compound; space group; functional; remark; result; expt.
tetragonal mercury indium selenide (HgIn2Se4); I-4; SCAN; -; ΔEf -0.5 eV/atom; -
orthorhombic barium magnesium fluoride (BaMgF4); Cmc21; GGA-PBE; of the electrons alone, at long wavelengths; "real part of the refractive index 1.51; birefringence magnitude 0.0339"; refractive index 1.4742 (single crystal, at 532 nm, greatest principal value, 298 K)
Sr5Nb4O15; P-3c1; revPBE; -; cell volume per atom 14 A^3/atom; volume 13.30 Å³/atom (293 K, diffraction)
WAl4; Cm; BEEF-vdW; -; ΔEf -0.1 eV/atom; -
orthorhombic GaTb4SbS9; Aea2; optB88-vdW; -; "a 13.568 angstrom; b lattice parameter 13.892 angstrom; c-axis lattice parameter 14.113 angstrom"; a = 13.53, b = 13.85, c = 14.05 Å (293 K, diffraction, on the paper's own axes)
tetragonal CuSr2O2Br2; I4/mmm; r²SCAN0; in its own antiferromagnetic order; net magnetization 0.0 μB/atom; -
orthorhombic samarium chromite; -; r²SCANh; "in its own antiferromagnetic order; 4f moments left out"; net magnetization 0.0 μB/atom; -
cubic TaTl3S4; I-43m; RPBE; -; cell volume per atom 33 A^3/atom; volume 28.20 Å³/atom (diffraction)
zinc-blende GaP; F-43m; r²SCAN-L; without LO-TO splitting; highest Γ-point phonon frequency 354 1/cm; highest zone-centre phonon 367.3 cm⁻¹ (zinc blende, 300 K, Raman scattering)
tetragonal zinc manganite (ZnMn2O4); I41/amd; r²SCANh; -; ΔEf -2.0 eV/atom; formation enthalpy -1337 kJ/mol (hetaerolite, 298.15 K)
akimotoite (MgSiO3); R-3; LAK; -; "isotropic modulus of rigidity 137 GPa; polycrystalline elastic modulus E 338 GPa; Poisson's ratio of a randomly oriented polycrystal 0.237; C11 472 GPa; C12 150 GPa; C13 79.6 GPa"; "shear modulus 132 GPa (single crystal, Brillouin spectroscopy at room conditions), Poisson's ratio 0.24 (akimotoite), C11 472 GPa (ilmenite structure, 298 K), C12 168 GPa (ilmenite, single crystal), C13 70 GPa (ilmenite structure, 298 K); MgSiO3 (phase not stated): Young's modulus 90 GPa (ceramic)"
Fe4CaSb12 skutterudite; -; HSEsol; -; cell volume per atom 22 A^3/atom; -